Calculated properties

HSE06 predicts that AlB₂N₃ (P6₃mc) ((0001) biaxial strain, ε = -1.5%) has a computed E_g^dir of 6.429 eV.
WC gives PdCuNiSn2 (P3m1) a mean density of states in a window of roughly ±0.2 eV centred on E_F of 0.351 states/eV per atom.
PBEsol predicts that SnGeSiO6 (P312) (remark: without LO-TO splitting) has a top zone-centre optical mode of 752 cm-1.
PBEsol predicts that BaRh2Ge2 (I4/mmm) has a phonon-limited in-plane resistivity ρ_ab at 300 K of 28.25 uOhm cm, a 300 K lattice-scattering resistivity along c of 11.82 uOhm cm, a λ of 0.182 and an electron MFP at 300 K of 14.92 nm.
r²SCAN predicts that BaSiF₆ (Fm-3m) ((001) biaxial strain, ε = +3%) has an ε_s of 5.3.
LDA predicts that PtPd5 (P-6m2) (on the lattice of PtAg5) has a mean density of states in a window of roughly ±0.2 eV centred on E_F of 2.549 states/eV per atom.
HSE06 predicts that SrHN (I4mm) has a computed band gap E_g of 3.00 eV.
PET-MAD-S 1.6 (machine-learned potential) gives LiZnP (F-43m) (under 6 GPa) a cell volume per atom of 14.4 Å³ per atom. Measurements on LiZnP (F-43m) at ambient pressure find a volume of 16.08 Å³/atom (diffraction).
r²SCAN predicts that PdPtAgGa (I4/mmm) (-1% biaxial strain in the (001) plane) has a strain along the (001) plane normal of 1.378 %.
rev-vdW-DF2 predicts that TaNbRu (Fmm2) (remark: doubtful: it includes the strain energy of another functional's geometry) has a ΔE_mix vs. I4/mmm Ta₂Ru and I4/mmm Nb₂Ru of -2.964 meV atom⁻¹.
HSE06 predicts that Ta2WCO2 (Amm2) (on the lattice of Ta2WCN2) has a mean density of states in a window of roughly ±0.2 eV centred on E_F of 0.397 states/eV per atom.
r²SCAN predicts that HfAg₅ (P4/mmm) has a phonon-limited in-plane resistivity ρ_ab at 300 K of 18.17 uOhm cm, a 300 K lattice-scattering resistivity along c of 24.82 uOhm cm, a λ of 0.629 and an electron MFP at 300 K of 8.152 nm.
AM05 predicts that CaMgO₂ (Pmmn) ((001) biaxial strain, ε = +0.8%) has a cell volume per atom of 11.9 Å³ per atom.
LDA predicts that InGeSb₂ (R-3m) has a ΔE_f of 0.05 eV/atom.
PBEsol predicts that Ni3S2 (R32) has a mean density of states in a window of roughly ±0.2 eV centred on E_F of 0.382 states/eV per atom, an isotropically averaged Drude plasma energy of 3.134 eV, a ħω_p,ab of 3.078 eV, an unscreened plasma frequency along c of 3.241 eV, a product of resistivity and electron mean free path, averaged over directions of 18.91 10⁻¹⁶ Ω m² and a resistivity–mean free path product in the basal plane of 19.53 10⁻¹⁶ Ω m².
PBEsol gives InGaP2 (P-4m2) (4 + 4 superlattice) a cell volume per atom of 22.7 Å³ per atom.